Simulation summary

crystal	symmetry	theory	calculated least direct gap [eV]	density [g/cm³]	energy above competing phases [meV/atom]	lab value
Ag1 Cu1 S1	No. 63	DFT-HSE06	1.20	5.86	-7	density = 6.33 g/cm³ (stromeyerite, calculated from X-ray cell); Ag1 Cu1 S1 (room-temperature orthorhombic (beta), Cmc21): band gap = 0.9 eV (optical diffuse reflectance)